{"formula": "HfRh", "sg": "Pm3̄m", "xc": "optB88-vdW", "longitudinal sound speed [km/s]": 4.01, "transverse sound speed cT [km/s]": 1.34, "characteristic Debye temperature Θ [K]": 167, "lab value": "HfRh (phase not stated): Debye temperature = 270 K (calorimetric, annealed 3 h at 1600 C)"}
{"formula": "hcp gadolinium", "sg": "P6₃/mmc", "xc": "LAK", "spin moment per Gd atom [μB]": 7.56, "lab value": "ordered moment = 6.44 μB (single crystal, for Gd, local 4f moment by spin density integration, below saturation at unstated measurement temperature, excludes conduction electron polarization, polarized neutron diffraction)"}
{"formula": "rock-salt sodium iodide", "xc": "LAK", "bulk modulus B0 [GPa]": 19, "lab value": "bulk modulus = 15.1 GPa (piston volume)"}
{"formula": "MnP-type platinum monogermanide", "sg": "Pnma", "xc": "AM05", "volume per atom [Å³ per atom]": 16.1, "lab value": "volume = 16.14 Å³/atom (diffraction)"}
{"formula": "Ba₂ZnSi₂O₇", "sg": "C2/c", "xc": "HSE06+D3", "volume per atom [Å³ per atom]": 14.5, "lab value": "volume = 14.81 Å³/atom (293 K, diffraction)"}
{"formula": "olivine lithium nickel phosphate", "xc": "GGA-PBEsol", "remark": "the highest of several in any direction", "νLO(Γ) [1/cm]": 1121}
{"formula": "epsilon-iron monosilicide", "xc": "r²SCANh", "unit-cell parameter a [Å]": 4.464, "lab value": "a = 4.482 Å"}
{"formula": "cubic mercuric fluoride", "xc": "LAK", "volume per atom [Å³ per atom]": 14.7, "lab value": "volume = 14.17 Å³/atom (diffraction)"}
{"formula": "Na2In2SiS6", "sg": "Cc", "case": "on the r2SCAN structure", "xc": "HISS", "theoretical Eg (direct) [eV]": 3.99, "lab value": "band gap = 3.27 eV (monoclinic)"}
{"formula": "cesium thiocyanate", "sg": "Pnma", "xc": "GGA-PBE", "unit-cell parameter a [Å]": 8.219, "lattice parameter b [Å]": 6.598, "c [Å]": 8.510, "lab value": "a = 7.978, b = 6.332, c = 8.332 Å (diffraction, on the paper's own axes)"}
{"formula": "K2Ca(CO3)2", "sg": "R-3m", "xc": "r²SCAN", "bulk modulus B0 [GPa]": 53, "lab value": "bulk modulus = 46.9 GPa (single crystal, 295 K, single-crystal and powder synchrotron XRD in a diamond anvil cell)"}
{"formula": "gallium antimonide-I", "xc": "vdW-DF2", "bulk modulus B0 [GPa]": 32, "lab value": "bulk modulus = 56.5 GPa"}